First-principles data

Calculations on monoclinic GeSiAs2Cl2 (#5) with PBE+D3(BJ) yield a lattice parameter a of 7.823 Å, a lattice constant b of 11.04 Å, a length of lattice vector c of 5.168 Å, a density ρ of 3.032 g/cm^3, a mean nearest-neighbour (NN) spacing of 2.179 Å and a conventional unit-cell parameter β of 127.9 deg.
With r²SCAN, we obtain for hexagonal vanadium nitride (#187) (constrained to the WN lattice) a calculated bandgap energy of 0.00 eV. Measurements on unstrained VN (NaCl type, Fm-3m) find a band gap of 0 eV (a metal, no gap).
Calculations on trigonal Cu2Sb2S5 (#164) with PBE+D3(BJ) yield a density ρ of 5.226 g/cm^3, a mean nearest-neighbour (NN) spacing of 2.546 Å, a lattice parameter a of 3.681 Å, a length of lattice vector c of 14.38 Å and a mean first-shell distance ⟨R⟩ for the S site of 2.532 Å.
With rev-vdW-DF2, we obtain for HfPtS4 (P2/m) (-0.75% biaxial strain in the (100) plane) a harmonic mean of the directional hole effective masses of 0.655 m₀.
With r²SCAN, we obtain for hexagonal La3Au (#194) (remark: doubtful: it includes the strain energy of another functional's geometry) a formation energy per atom of -0.31 eV per atom.
Calculations on hexagonal FeCoSn2 (#191) ((0001)-plane biaxial strain: +1.2%) with PBEsol yield a magnetization M of 0.45 μB per atom.
With vdW-DF-C09, we obtain for cubic gallium selenide (#225) a volume per atom of 20.9 Å3/atom. In the lab, GaSe (P63/mmc) shows a volume of 24.24 Å³/atom (diffraction).
Calculations on orthorhombic AuIn (#65) with PBEsol (remark: doubtful) yield an average Fermi velocity of 9.790 10⁵ m/s.